First-principles data

formula & symmetry & case & theory & result & observed \\
\hline
monoclinic Cu2 Se2 Sn1 Te2 Zn1 & C2 & - & DFT-HSE06 & computed bandgap 0.6 eV & - \\
orthorhombic intermetallic SrAg₂In₂(113) slab & Pnma & - & DFT-r2SCAN & vacuum work function 3.6 eV & - \\
Rb12O3Br5 & P-62m & - & r2SCAN+rVV10 & formation enthalpy -1.5 eV/atom & - \\
Sr3Ga2N4 & Pnna & - & derived from HSE06, and from the study of doping limits (r2SCAN, against HSE06's band edges) & Fermi energy range ΔEF between the two doping limits 1.79 eV & - \\
orthorhombic CsAgSe₄ (cesium silver selenide) & P2₁2₁2₁ & - & r2SCAN+rVV10 & mean atomic volume 30 Å³ per atom & volume 30.79 Å³/atom (diffraction) \\
orthorhombic Cd3 Se2 Te1 & Cmc2₁ & - & DD-r2SCANH with spin-orbit coupling & DD-r²SCANH direct–fundamental gap difference Eg,dir − Eg 0.00 eV & - \\
tetragonal CaHfO₃ (calcium hafnium oxide) & I4/mcm & (100) surface plane & DFT-r2SCAN & surface energy γ 1.4 J/m2 & - \\
hexagonal AlB₂ (aluminum boride) & P6/mmm & (10-11) surface plane, slab: large & BEEF-vdW, on RPBE's structures & adsorption energy ΔE_H calculated with the BEEF-vdW functional -0.56 eV & - \\
In31RuTe16Se32 & Cm & (001) surface & r2SCAN+rVV10 & surface energy γ 0.5 J/m2 & - \\
rhombohedral LiNbF₆ (lithium niobium fluoride) & R-3 & - & DFT-HSE06 & computed smallest direct gap 7.66 eV; computed electronic band gap Eg with SOC included 7.59 eV & - \\
orthorhombic BiAlO₄ (bismuth aluminum oxide) & Cmmm & - & DFT-r2SCAN & mean atomic volume 11 Å³ per atom & - \\
Li2O & Fm-3m & - & DFT-r2SCAN & shear modulus μ 76 GPa; Young's modulus (Y) 177 GPa & Young's modulus 140 GPa (ceramic) \\
Fe7Al & I4/mmm & (001) surface & DFT-r2SCAN & adsorption energy of intact N₂ (r²SCAN) -0.67 eV & - \\
orthorhombic ZnInGaO₄ (zinc indium gallium oxide) & Imma & - & DFT-r2SCAN & mean atomic volume 12 Å³ per atom & - \\
Ge2As2Se5 & P-3m1 & - & vdW-DF-cx & ρ 5.74 g/cc; energy above the lowest-energy combination of other phases 5 meV atom⁻¹ & - \\
Sc3SiS2 & Immm & (010) surface & DFT-r2SCAN & surface energy γ 0.8 J/m2 & - \\
trigonal Sc₂Hf₃N₄ (scandium hafnium nitride) & P-3m1 & - & DFT-r2SCAN & mean atomic volume 13 Å³ per atom & - \\
tetragonal H2 O8 P2 Zr1 & I4₁cd & - & DFT-HSE06 & computed smallest direct gap 6.44 eV & - \\
LaRe2Si2 & Imma & - & DFT-r2SCAN & formation enthalpy -0.6 eV/atom & - \\
MgGeTeO6 & P-31c & - & DFT-HSE06 & computed bandgap 4.9 eV & - \\
palmierite-type Ba₃(PO₄)₂ & - & - & DFT-HSE06 & computed bandgap 7.0 eV & - \\
CaZn2As2 & P-3m1 & elements: Ca and Zn & r2SCANh & lowest E_f(Ca_Zn + Zn_Ca) 2.76 eV & - \\
HgIn2Se3 & C2/m & - & r2SCAN+rVV10 & shear modulus μ 8 GPa; Young's modulus (Y) 21 GPa & - \\
orthorhombic DyRu₂B (dysprosium ruthenium boride) & Pnma & - & DFT-r2SCAN & ρ 10.50 g/cc; energy above the lowest-energy combination of other phases 12 meV atom⁻¹; DOS at EF 0.33 per eV per atom & - \\